DFT results

formula & symmetry & system & experimental value & functional & result \\
\hline
In$_2$AuCa & Cmcm & - & - & DFT-r2SCAN & net magnetization 0.0 μB/atom \\
MoV$_3$O$_6$ & R3 & - & - & r²SCAN+U, with HSE06's ε∞ & ε(0) 15 \\
BaSb$_2$O$_6$ & P$\bar{3}$1m & - & - & r²SCAN+rVV10 & net magnetization 0.0 μB/atom \\
SnP$_3$ & R$\bar{3}$m & - & volume 20.65 Å³/atom (diffraction) & r²SCAN+rVV10 & atomic volume 21 Å3/atom \\
Sc$_4$Sb$_3$Te & Pm$\bar{3}$m & - & - & r²SCAN+rVV10 & ρ$_{calc}$ 5.57 g/cm³; energy relative to competing phases 12 meV atom⁻¹; energy of cohesion 4.67 eV/atom; N(E$_F$) 0.27 per eV per atom \\
sulvanite VCu$_3$S$_4$ & P$\bar{4}$3m & temperature: 300 & - & Boltzmann equation in the hybrid HSE06 & HSE06-BTE ⟨κ$_l$⟩ at 300 K 7.73 W/m-K; smallest eigenvalue of κ$_{lat}$ (HSE06, phonon BTE, T = 300 K) 7.73 W/m-K; max/min LTC anisotropy at 300 K (DFT-HSE06 + BTE) 1.00; mode-averaged relative phonon linewidth ⟨Γ/ω⟩ (HSE06 + BTE, 300 K) 2.30 %; relative coherence contribution to the lattice thermal conductivity at 300 K (BTE, HSE06) 1.44 % \\
Li2ZnSiTe4 & I-4 & - & - & DFT-HSE06 & calculated smallest direct gap 2.64 eV \\
MgCsP & P4/nmm & - & - & r²SCAN+rVV10 & heat of formation -0.8 eV/atom \\
kesterite-type ZnCu$_2$GeTe$_4$ & - & - & - & DFT-HSE06 & calculated band gap 0.6 eV \\
ScAg5 & C2/m & - & - & DFT-r2SCAN & net magnetization 0.0 μB/atom \\
BeHg$_3$Se$_4$ & I$\bar{4}$2m & temperature: 300 & - & DFT-HSE06 & BTE-calculated κ$_{latt}$ in the direction of easiest heat flow at 300 K (DFT-HSE06) 1.06 W/m-K; average lattice thermal conductivity without isotope scattering at 300 K from the Boltzmann transport equation using HSE06 1.03 W/m-K; τ$_{4ph}$⁻¹/τ$_{tot}$⁻¹ for heat-carrying phonons at T = 300 K (HSE06, Boltzmann equation) 32.2 %; cutoff MFP giving half of the total lattice thermal conductivity at 300 K by the BTE with the HSE06 hybrid functional 106.4 nm; HSE06 lattice thermal conductivity in the a direction at 300 K from the phonon BTE 1.06 W/m-K; lattice thermal conductivity along the b axis at 300 K from the Boltzmann transport equation with HSE06 1.06 W/m-K \\
HgHo$_2$ & I4/mmm & - & - & rev-vdW-DF2 & heat of formation -0.3 eV/atom \\
zinc-blende CdTe & F-43m & - & - & strained cells' stresses (r²SCAN+rVV10) & longitudinal modulus M passed to AMSET 61 GPa \\
ZnMgCaAs$_2$ & P3m1 & - & - & DFT-r2SCAN & heat of formation -1.0 eV/atom \\
NbLi$_5$O$_5$ & C2/m & - & - & DFT-r2SCAN & ρ$_{calc}$ 3.24 g/cm³; energy relative to competing phases 10 meV atom⁻¹; energy of cohesion 5.03 eV/atom \\
Sc$_3$BiTe$_2$ & P6$_3$/mmc & - & - & DFT-r2SCAN & atomic volume 26 Å3/atom \\